Calculated properties

formula, symmetry, case, functional, volume [Å³ per atom], observed
Pd, Fm-3m, at 10 GPa, LDA, 13.6, Pd (Fm-3m) at ambient pressure: volume 14.71 Å³/atom (diffraction)
Al2Sn, Fm-3m, -, MACE-MPA-0 (machine-learned potential), 24.4, -